DFT results

[r2SCAN] Sm2AlS in Cmcm (remark: 4f levels left out): computed band gap = 0.00 eV
[r2SCAN] CrB-type ThRu: computed band gap = 0.00 eV
[HSE06] CuInSnSe4 in I-4: computed band gap = 1.31 eV [experiment: CuInSnSe4 (tetragonal): band gap = 0.71 eV]
[r2SCAN] chalcopyrite BeGeP2: computed band gap = 1.15 eV
[HSE06] CaSc9ZrO15(BO3) in P63/m: computed band gap = 5.50 eV
[G0W0 with spin-orbit coupling] CuAu-I ordered InGaAs2 in P-4m2: computed band gap = 0.54 eV [experiment: Ga0.5In0.5As (alloy, F-43m): band gap = 0.75 eV]
[HSE06] ScNbPd2Sn2 in R3m: computed band gap = 0.69 eV
[r2SCAN] Rb2BaNb2O7 in Fmm2: computed band gap = 2.33 eV
[HSE06] Ag3PTe2S2 in Pmn21: computed band gap = 0.68 eV
[HSE06] α-MoO3: computed band gap = 3.30 eV [experiment: band gap = 3.0 eV (orthorhombic layered)]
[HSE06] K2SiN2 in Ibam: computed band gap = 3.22 eV
[HSE06] MgSiO3 in P-1: computed band gap = 6.30 eV [experiment: MgSiO3 (enstatite, Pbca): band gap = 8.8 eV (300 K, normal-incidence specular reflectance)]